{"formula": "CrVO4-type PVO₄", "case": "under uniaxial strain of -3.6% in the [100] direction, other dimensions fixed", "xc": "PBEsol", "remark": "not the ground state", "largest spin moment on one atom [μB]": 1.498, "observed": "PVO4 (Cmcm): ordered moment 0.8 μB (for V, at 2 K, by neutron diffraction, on a powder)"}
{"formula": "triclinic V₄Cr₂Co₃O₁₈", "sg": "No. 2", "xc": "PBE+U", "largest spin moment on one atom [μB]": 2.900}
{"formula": "FeMn", "sg": "Pm-3m", "case": "at 10 GPa", "xc": "PBEsol", "remark": "doubtful", "largest spin moment on one atom [μB]": 1.723}
{"formula": "tetragonal TlFeNbO₄", "sg": "No. 95", "xc": "r2SCAN", "largest spin moment on one atom [μB]": 3.670}
{"formula": "Ni4TiGeO8", "sg": "F-43m", "case": "+2.25% biaxial strain in the (111) plane, other dimensions held", "xc": "PBE", "largest spin moment on one atom [μB]": 1.591}
{"formula": "tetragonal Ni", "sg": "No. 139", "xc": "r2SCAN", "largest spin moment on one atom [μB]": 0.255, "observed": "Ni (Fm-3m): ordered moment 0.6 μB (for Ni, reduced to saturation at 0 K)"}
{"formula": "monoclinic LiV₃Mn₂O₈", "sg": "No. 12", "xc": "PBE+U", "largest spin moment on one atom [μB]": 4.550}
{"formula": "Li6TiV2F18", "sg": "C2", "xc": "r2SCAN", "largest spin moment on one atom [μB]": 0.970}
{"formula": "tetragonal Ba₂IrMnO₆", "sg": "No. 139", "xc": "r2SCAN", "largest spin moment on one atom [μB]": 4.320}
{"formula": "NbMo2CrN4", "sg": "P2/m", "xc": "PBEsol", "remark": "doubtful", "largest spin moment on one atom [μB]": 0.346}
{"formula": "cubic Eu₃Ru₆Al₂", "sg": "No. 229", "xc": "PBE+U", "largest spin moment on one atom [μB]": 6.780}
{"formula": "hexagonal MnIn₂TiO₆", "sg": "No. 187", "case": "under uniaxial strain of -3% in the [112̄0] direction, other dimensions fixed", "xc": "revPBE", "largest spin moment on one atom [μB]": 3.284}
{"formula": "crednerite CuMnO₂", "case": "shear strain of +5.4% between the [001] and [010] directions", "xc": "HSE06", "remark": "not the ground state", "largest spin moment on one atom [μB]": 3.347, "observed": "CuMnO2 (C2/m): ordered moment 3.03 μB (for Mn, roughly, at 4 K, by neutron diffraction, on a powder)"}
{"formula": "monoclinic VCl₂", "sg": "No. 12", "xc": "vdW-DF-cx+U", "largest spin moment on one atom [μB]": 2.684}
{"formula": "rhombohedral MnS", "sg": "No. 166", "xc": "PBE0", "largest spin moment on one atom [μB]": 4.385, "observed": "MnS (α, Fm-3m): ordered moment 5 μB (for Mn, low temperature, neutron diffraction)"}
{"formula": "tetragonal FeZnTe₂", "sg": "No. 115", "xc": "rev-vdW-DF2", "largest spin moment on one atom [μB]": 2.693}
{"formula": "rhodochrosite (MnCO₃)", "sg": "No. 167", "case": "under uniaxial strain of +1% in the [112̄0] direction, other dimensions fixed", "xc": "PBEsol", "largest spin moment on one atom [μB]": 4.131, "energy relative to the unstrained cell [meV/atom]": 0.523, "uniaxial stress, positive in tension [GPa]": 1.990, "observed": "unstrained MnCO3 (calcite, R-3c): ordered moment 5 μB (for Mn)"}
{"formula": "orthorhombic EuNi₃C", "sg": "No. 74", "xc": "PBE+U", "largest spin moment on one atom [μB]": 6.710}
{"formula": "tetragonal LiSbVO₄", "sg": "No. 95", "xc": "r2SCAN", "largest spin moment on one atom [μB]": 0.990}
{"formula": "tetragonal HfVO₄", "sg": "No. 115", "xc": "r2SCAN", "largest spin moment on one atom [μB]": 1.092}
{"formula": "hexagonal LuZn₄FeO₇", "sg": "No. 194", "xc": "r2SCAN", "largest spin moment on one atom [μB]": 4.140}
{"formula": "4H-BaSrMn₂O₆", "xc": "PBEsol", "remark": "not the ground state", "largest spin moment on one atom [μB]": 2.636}
{"formula": "rhombohedral Cu₂Cr₃GaO₈", "sg": "No. 166", "xc": "r2SCAN", "largest spin moment on one atom [μB]": 2.800}
{"formula": "double perovskite Ba₂NiMoO₆", "xc": "PBE", "largest spin moment on one atom [μB]": 1.569, "observed": "ordered moment 2.04 μB (for Ni, by neutron diffraction, on a powder)"}
{"formula": "Heusler Co₂FeSi", "xc": "PBE", "largest spin moment on one atom [μB]": 2.774, "Poisson's ratio (Hill average)": 0.311, "longitudinal speed of sound in a polycrystal [km/s]": 6.538, "transverse speed of sound in a polycrystal [km/s]": 3.424, "elastic Debye temperature [K]": 510.9, "observed": "ordered moment 2.6 μB (L2_1 full Heusler, for Fe, 300 K, XMCD at L2)"}
{"formula": "orthorhombic Ca₅Co₁₇Ge₆Si₂", "sg": "No. 38", "xc": "PBE", "largest spin moment on one atom [μB]": 1.320}
{"formula": "hexagonal Y₂NiCoO₆", "sg": "No. 187", "xc": "HSE06", "remark": "not the ground state", "largest spin moment on one atom [μB]": 1.747}
{"formula": "NiSnNb2O8", "sg": "C2/m", "xc": "LDA", "largest spin moment on one atom [μB]": 1.492}
{"formula": "rhombohedral BaCr₄O₈", "sg": "No. 148", "xc": "r2SCAN", "largest spin moment on one atom [μB]": 2.950}
{"formula": "tetragonal FeRh₂O₄", "sg": "No. 141", "xc": "PBE+U", "largest spin moment on one atom [μB]": 3.710}
{"formula": "tetragonal NaLaRu₂O₆", "sg": "No. 123", "xc": "r2SCAN", "remark": "doubtful", "largest spin moment on one atom [μB]": 1.400}
{"formula": "rhombohedral BiFeO₃", "sg": "No. 160", "case": "at a pressure of 2.5 GPa", "xc": "PBE", "remark": "doubtful", "largest spin moment on one atom [μB]": 2.419, "observed": "BiFeO3 (perovskite, R3c) at ambient pressure: ordered moment 3.7 μB (for Fe, neutron diffraction)"}